Simulation summary

Formula & Space group & Case & observed & Functional & Remark & Result \\
\hline
Ti$_2$ZnN MAX phase & - & Cr substitutional on Zn (Cr$_{Zn}$), substitution level 1/8 & - & HSE06 & - & density of states within about 0.4 eV of the Fermi level 0.355 states/eV per atom; spin polarisation near the Fermi level 3.12 %; net spin moment of the cell 3.699 μB; largest spin moment on one atom 3.873 μB \\
Ag$_4$Zn$_3$ & I4/mmm, No. 139 & - & - & PBEsol & - & volume 15 Å³/atom \\
In$_2$Ga$_3$AlAs$_6$ & Pmm2, No. 25 & - & - & r²SCAN & - & calculated widest gap near the Fermi level 0.653 eV; calculated gap between filled and empty levels 0.653 eV \\
(100) SrIn$_5$ surface & Cmmm, No. 65 & 9.4 Å slab & - & r²SCAN+SOC & - & work function 3.7 eV \\
(10$\bar{1}$0) Hf$_2$ZrMo$_3$N$_6$ surface & P$\bar{6}$2m, No. 189 & 8.8 Å slab & - & HSE06 & - & density of states within about 0.2 eV of the Fermi level 0.268 states/eV per atom \\
NdSbTe & P4/nmm, No. 129 & - & ordered moment = 1.7 μB (for Nd, 1.8 K, neutron powder diffraction) & r²SCAN & - & density of states within about 0.2 eV of the Fermi level 0.250 states/eV per atom; spin polarisation near the Fermi level 62.92 %; largest spin moment on one atom 2.781 μB \\
Na$_2$Ge$_3$P$_3$ & P$\bar{1}$, No. 2 & Sn substitutional on P (Sn$_{P}$) (site 3 of 3), substitution level 1/18 & - & r²SCAN & doubtful: the k-mesh, or the interpolation on it, may be too coarse & lattice constant a 3.600 Å; lattice constant b 9.095 Å; mean distance from the doped site to its 3 nearest neighbours 2.749 Å \\
(11$\bar{2}$0) MgPb$_2$SSe$_2$ surface & P3m1, No. 156 & 8.2 Å slab & - & r²SCAN & - & electron affinity 3.2 eV \\